{"formula": "BiC2Nb", "sg": "R3m", "case": "sheet, 3-layer-thick film", "xc": "PBE+D3(BJ)", "remark": "doubtful", "work function Φ [eV]": 5.67}
{"formula": "Bi3SbSe3Te3", "sg": "Cm", "case": "(010) surface, 6.3 Å film", "xc": "PBEsol", "nearest-neighbor distance averaged over all atoms [Å]": 2.764, "extent of the slab's atomic coordinates along the surface normal [Å]": 5.998, "closest atom–atom distance [Å]": 2.585}
{"formula": "Al3NAs2", "sg": "I-4m2", "case": "(100) surface, 5.6 Å film", "xc": "PBE", "E_surf [J m-2]": 0.76}
{"formula": "HgMgTe2", "sg": "R3m", "xc": "LDA", "remark": "doubtful: it includes the strain energy of another functional's geometry", "E_f [eV atom⁻¹]": -0.47}
{"formula": "O3Sc4Se3", "sg": "R32", "xc": "SevenNet-l3i5 (machine-learned potential)", "G_H [GPa]": 25.96, "VRH Young's modulus [GPa]": 71.49, "single-crystal elastic constant C11 [GPa]": 147.5, "single-crystal elastic constant C12 [GPa]": 111.2, "single-crystal elastic constant C13 [GPa]": 67.78, "single-crystal elastic constant C33 [GPa]": 111.0}
{"formula": "Ag3Cu2In", "sg": "P-6m2", "xc": "PBE", "mean density of states in a window of roughly ±0.4 eV centred on E_F [states/eV per atom]": 0.292}
{"formula": "CSSiZn", "sg": "R3m", "case": "sheet, 5-layer-thick film", "xc": "vdW-DF-C09", "computed electronic band gap [eV]": 0.00}
{"formula": "Ga3Al2P2As3", "sg": "Imm2", "case": "(100) surface, 6.0 Å film", "xc": "PBEsol+D3(BJ)", "remark": "doubtful: it includes the strain energy of another functional's geometry", "E_surf [J m-2]": 1.10}
{"formula": "Bi4S3Te3", "sg": "Cm", "case": "(010) surface, 8.4-Å-thick slab", "xc": "HSE06", "computed electronic band gap [eV]": 1.47, "experiment": "bulk Bi2Te1.5S1.5 (alloy, R-3m): band gap 0.2 eV (ARPES at 10-80 K)"}
{"formula": "Si3CGe2", "sg": "I-4m2", "xc": "PBE+D2", "mean density of states in a window of roughly ±0.4 eV centred on E_F [states/eV per atom]": 0.127}
{"formula": "Cu3InO2", "sg": "R-3m", "case": "(0001) surface, 6.5-Å-thick slab", "xc": "PBEsol", "EA [eV]": 3.97}
{"formula": "pyrite-type PtSb2", "sg": "Pa-3", "case": "neutral Sb interstitial, 48-atom cell, Sb-rich", "xc": "PET-OMat-S (machine-learned potential)", "formation enthalpy [eV]": 3.38}
{"formula": "C8Hf2Nb3Ta3", "sg": "Cm", "xc": "TPSS", "remark": "doubtful: it includes the strain energy of another functional's geometry", "E_f [eV atom⁻¹]": -0.83}
{"formula": "B20 CoGe", "case": "(001) surface, 7.0-Å-thick slab", "xc": "PBE", "work function Φ [eV]": 4.49}
{"formula": "S2Se2SiSn", "sg": "C2", "case": "Cl dopant on a Se site, x_Cl = 25%", "xc": "r2SCAN", "net spin magnetization integrated over the cell [μ_B]": 1, "maximum local spin moment [μ_B]": 0.320}
{"formula": "BiNaS2", "sg": "R-3m", "xc": "HSE06@PBE", "computed smallest direct gap [eV]": 2.239, "experiment": "BiNaS2 (alloy, Fm-3m): band gap 1.4 eV (nanostructure, optical absorption)"}